First-principles data

We ran GW (G₀W₀@r²SCAN) on Ba2InO3F (P4/nmm) and found that its calculated minimum direct band gap is 4.96 eV, its quasiparticle renormalization factor Z at the VBM is 0.78, its CBM quasiparticle weight Z is 0.84, its calculated Eg^SOC is 4.23 eV and its calculated SOC-corrected minimum direct gap is 4.91 eV. When it is measured, the band gap is 4.28 eV (powder, diffuse reflectance).
We ran HSE06 on monoclinic CaTi3O(PO4)3 (P21/m) and found that its calculated minimum direct band gap is 2.26 eV.
When tetragonal CsK2CdH5 (I4/mcm) is calculated with HSE06, the calculated minimum direct band gap is 3.89 eV and the calculated Eg^SOC is 3.85 eV.
When orthorhombic ZrSnTe4 (Cmc21) is calculated with HSE06, the calculated minimum direct band gap is 0.70 eV, the calculated Eg^SOC is 0.50 eV and the calculated SOC-corrected minimum direct gap is 0.60 eV.
When monoclinic BaAs2F8 (C2/m) is calculated with r²SCAN+rVV10, the calculated minimum direct band gap is 5.05 eV.
When triclinic Cs2TiP4O13 (P-1) is calculated with HSE06, the calculated minimum direct band gap is 4.55 eV and the calculated Eg^SOC is 4.54 eV.
We ran HSE06 on KTl2AlF6 (Fm-3m) and found that its calculated minimum direct band gap is 5.86 eV, its calculated Eg^SOC is 5.62 eV and its calculated SOC-corrected minimum direct gap is 5.62 eV.
We ran HSE06 on rhombohedral Rb2Hf3OF12 (R-3m) and found that its calculated minimum direct band gap is 8.42 eV, its calculated Eg^SOC is 8.38 eV and its calculated SOC-corrected minimum direct gap is 8.38 eV.
We ran r²SCAN+U on monoclinic MnTcO4Cl (C2/m) and found that its calculated minimum direct band gap is 1.68 eV.
We ran HSE06 on orthorhombic K2PdBr2Cl2 (Pmm2) and found that its calculated minimum direct band gap is 2.70 eV and its calculated Eg^SOC is 2.58 eV.
We ran HSE06 on triclinic PtGe3P2 (P1) and found that its calculated minimum direct band gap is 0.94 eV, its calculated Eg^SOC is 0.43 eV and its calculated SOC-corrected minimum direct gap is 0.96 eV.
When La2LuSbO7 (Imma) is calculated with HSE06, the calculated minimum direct band gap is 4.50 eV, the calculated Eg^SOC is 4.32 eV and the calculated SOC-corrected minimum direct gap is 4.48 eV.